Calculations on magnesium chromite in Cmcm with GGA-PBEsol yield a spin moment of Cr of 2.20 μB. Measurements on MgCr2O4 (phase not stated) find an ordered moment of 2.63 μB (for Cr, 4.2 K).

Calculations on A15 Cr3Ga in Pm-3n with B3LYP yield a spin moment of Cr of 3.40 μB.

Calculations on Cr5Ge3 in I4/mcm with vdW-DF3-opt2 yield a spin moment of Cr of 0.51 μB.

Calculations on samarium chromite in Pnma with B3LYP (remark: 4f moments left out) yield a spin moment of Cr of 2.41 μB.

With LDA, we obtain for mercury chromium sulfide in Fd-3m a spin moment of Cr of 2.46 μB. When it is measured, the ordered moment is 2.71 μB (for Cr, 4.2 K).

With RPBE, we obtain for rutile chromium dioxide in P4_2/mnm a spin moment of Cr of 1.80 μB.

With B3LYP, we obtain for chromium tetraphosphide in C2/c a spin moment of Cr of 1.82 μB.

Calculations on A15 trichromium silicide with GGA-PBE yield a spin moment of Cr of 0.00 μB.

Calculations on monoclinic chromium(II) sulfide with BEEF-vdW yield a spin moment of Cr of 3.25 μB. Measurements on it find an ordered moment of 3.4 μB (monoclinic, for Cr, neutron diffraction).

With r2SCAN+D3, we obtain for zinc chromite in Fd-3m a spin moment of Cr of 2.40 μB.

Calculations on MnP-type chromium arsenide with MS2 yield a spin moment of Cr of 2.52 μB and a spin moment of As of 0.00 μB. When CrAs (Pnma) is measured, the ordered moment is 1.67 μB (MnP type, for Cr, double-helix order).

Calculations on uvarovite (Cr2Ca3Si3O12) with HSE06+D3 yield a spin moment of Cr of 2.46 μB.

Calculations on Cr23C6 in Fm-3m with r²SCAN yield a spin moment of Cr of 2.24 μB.

With OFR2, we obtain for mercury chromium selenide in Fd-3m a spin moment of Cr of 2.80 μB. Experimentally, HgCr2Se4 (Fd-3m) has an ordered moment of 3 μB (for Cr, 2 K, saturation magnetization per Cr ion).